In4AlAsSb4 [R3m]
functional: LAK
remark: doubtful: the gap is so narrow that the bands may be crossed or inverted
calculated minimum vertical band gap: 0.094 eV

InGaN2 [P3m1], at 3 gigapascals
functional: vdW-DF-C09
calculated minimum vertical band gap: 0.315 eV
expt.: In0.5Ga0.5N (alloy, wurtzite, P63mc): band gap = 1.75 eV (film, 295 K, optical absorption)

NaLaTe2 [R3m]
functional: DFT-PBEsol
calculated minimum vertical band gap: 1.794 eV

Mo3WO12 [Cm], at 6 gigapascals
functional: hybrid DFT (HSE06)
calculated minimum vertical band gap: 2.290 eV